Calculated properties

monoclinic C4H10Cl2N6O4Zn [P21/c], at a pressure of 4 GPa
functional: PBEsol
volume: 8.9 Å³ per atom
lab value: C4H10Cl2N6O4Zn (P21/c) at ambient pressure: volume 10.23 Å³/atom (diffraction)

orthorhombic BeZnPb2As4 (beryllium zinc lead arsenide) [Ama2]
functional: HSE06
remark: doubtful: it includes the strain energy of another functional's geometry
enthalpy of formation: -0.08 eV/atom

orthorhombic Mo2TiVSe8 (molybdenum titanium vanadium selenide) [Pmm2]
functional: r2SCAN+D3(BJ)
density of electronic states g(E) within roughly 0.4 eV on either side of the Fermi level: 0.463 states/eV per atom
spin polarisation in the vicinity of the Fermi level: -9.53 %
maximum site-projected spin moment: 0.910 μB

rhombohedral Zr5N4 (zirconium nitride) [R-3m]
functional: r2SCAN
remark: doubtful: two programs disagree under PBEsol
lattice parameter c: 39.88 angstrom

hexagonal NbS (niobium sulfide) [P-6m2], +2% biaxial strain parallel to (10-10), zero out-of-plane strain
functional: HSE06
density of electronic states g(E) within roughly 0.2 eV on either side of the Fermi level: 0.545 states/eV per atom
mean Fermi speed: 6.594 10⁵ m/s
total energy per atom referenced to zero strain: 17.97 meV per atom
mean in-plane stress σ∥ (positive = tensile): 9.019 GPa

triclinic C8H8Fe2N8O4S2 [P-1]
functional: PET-OMat-S+D3(BJ) (machine-learned potential)
remark: doubtful: a label or description may not fit the structure that was computed; without LO-TO splitting
highest optical phonon frequency at Γ: 3218 cm-1

tetragonal Al1 As1 Au2 Se4 [I-4]
functional: HSE06
enthalpy of formation: -0.20 eV/atom

tetragonal Ni4Au3 intermetallic [I4/mmm], FM spin arrangement
functional: PBEsol
total magnetic moment per atom: 0.29 μ_B/atom

NbMo6 [Fmmm]
functional: PBEsol
remark: without LO-TO splitting
highest optical phonon frequency at Γ: 262 cm-1

tetragonal Au4CuBi4 intermetallic [I-42m], at a pressure of 2 GPa
functional: vdW-DF3-opt1
volume: 23.3 Å³ per atom

Ga5Sb3N7As [P3m1], on the lattice of Ga5Al3N7As
functional: HSE12s
calculated E_gap: 0.00 eV

monoclinic RuInO4 (ruthenium indium oxide) [P21/c], biaxially strained by -1.5% in the (001) plane
functional: r2SCAN
maximum first-shell bond length around oxygen: 2.144 angstrom
strain component in the direction normal to (001): 1.353 %